formula, symmetry, functional, volume [Å³/atom], experiment
Zr2B2Se, P6_3/mmc, r²SCAN+rVV10, 14, -
SrPdN, P4_2/mmc, r²SCAN, 19, -
KB2F7, C2, r²SCAN, 14, -
Ba2ZnAs2, Ibam, r²SCAN, 31, "volume = 30.14 Å³/atom (200 K, diffraction)"